First-principles data

compound & space group & system & functional & remark & result & experimental value \\
\hline
intermetallic Ru$_{5}$Rh & C2/m, monoclinic & - & PBE & doubtful: it includes the strain energy of another functional's geometry & E$_{form}$ 0.1 eV/atom & - \\
lonsdaleite-type tin (10-10) & - & 8.0 Å film, hydrogen-capped & LDA & - & EA 4.0 eV & - \\
monoclinic hafnia & - & neutral vacant oxygen site (3-fold site), 24-atom cell & HSE06@PBE & - & calculated maximum bandgap in the neighbourhood of the Fermi energy 3.616 eV; calculated energy separation between the highest filled and lowest empty states 1.902 eV & undoped HfO2 (monoclinic, P21/c): band gap = 5.7 eV \\
ZrTiS4 & P-3m1 & neutral Zr-on-Ti antisite, 24-atom cell, from the pure elements & SCAN & doubtful: it includes the strain energy of another functional's geometry & defect formation energy -0.8 eV & - \\
lithium hafnium tungsten oxide Li$_{2}$HfWO$_{6}$ & R3, rhombohedral & palladium atom occupying a lithium lattice site (3-fold site), 1 in 8 & AM05 & - & total spin moment per cell 1 μB; maximum local spin moment 0.748 μB & - \\
MgGeN2 & P3m1 & - & HSE06 & - & calculated minimum vertical band gap 1.362 eV & MgGeN2 (Pna21): band gap = 4.28 eV (film, optical transmittance) \\
MgCdTe2 & P3m1 & (11-20) surface, 9.3 Å film & LDA & - & calculated band gap E$_{g}$ 2.0 eV & - \\
cobalt gold selenide CoAuSe$_{4}$ & P2$_{1}$/c, monoclinic & (0 1 0) surface plane, 12.0 Å film & r²SCAN & doubtful & work function 5.2 eV & - \\